Computed values

- HfGeSi<sub>4</sub>N<sub>8</sub> (space group I-4): PET-OMat-S (machine-learned potential) E<sub>form</sub> -0.91 eV atom⁻¹
- T1-phase NbNaO<sub>3</sub> (space group Cmcm), -3% (001) biaxial strain: PET-MAD-S 1.6 (machine-learned potential) mean atomic volume 11.2 Å³ per atom [lab value: unstrained NbNaO3 (Pbcm): volume = 11.89 Å³/atom (diffraction)]
- VZr<sub>11</sub>O<sub>24</sub> (space group Pmm2): CHGNet 0.3.0+D3(BJ) (machine-learned potential) mean atomic volume 11.4 Å³ per atom
- KLiTa2O6 (space group Pmm2): HSE06@PBE calculated lowest direct bandgap 4.160 eV
- HfTiO4 (space group P-4m2): PBE mean atomic volume 10.7 Å³ per atom
- B20 FeSi, -1% (111) biaxial strain: HSE06 (remark: doubtful: the step to a band edge, which was taken from another method's bands, may not hold here) calculated E<sub>g</sub> 1.40 eV [lab value: unstrained FeSi (cubic, P213): band gap = 0.06 eV (approximate, below 100 K; gap closes at higher temperature)]
- AlCoAg (space group I4mm), +4.5% (001) biaxial strain: MACE-MPA-0 (machine-learned potential) frequency of the lowest Γ-point optical mode (negative values denote imaginary frequencies) 104.4 cm^-1
- GeSi5N8 (space group I-4), -0.8% biaxial strain in the (001) plane: SevenNet-l3i5 (machine-learned potential) mean atomic volume 10.0 Å³ per atom
- AlGaAg<sub>2</sub>O<sub>4</sub> (space group C2/m): HSE06@PBE calculated E<sub>g</sub> 1.64 eV
- PbSnGe<sub>2</sub> (space group Pmm2): PET-OMAD-S (machine-learned potential) frequency of the lowest Γ-point optical mode (negative values denote imaginary frequencies) 33.92 cm^-1
- Cd<sub>4</sub>Mg<sub>3</sub>SeTe<sub>6</sub> (space group Cm): HSE06@PBE calculated E<sub>g</sub> 1.99 eV
- CoPtAl2 (space group P4/mmm), +1% biaxial strain in the (001) plane: optB86b-vdW calculated E<sub>g</sub> 0.00 eV
- Sn<sub>3</sub>VS<sub>4</sub>Se<sub>4</sub> (space group P-3m1), -1% uniaxial deformation along [1-100]: PBE+D3(BJ) calculated E<sub>g</sub> 0.00 eV
- SnCdTl<sub>2</sub>Te<sub>4</sub> (space group I-42m), -0.75% uniaxial deformation along [110]: PBE0@PBE calculated lowest direct bandgap 1.649 eV
- Ga<sub>2</sub>FeP<sub>3</sub>O<sub>12</sub> (space group C2): PBE+U largest on-site spin moment 4.300 Bohr magnetons
- AgLiO (space group F-43m): SevenNet-0 (machine-learned potential) energy per atom referenced to the R3m structure 174.9 meV per atom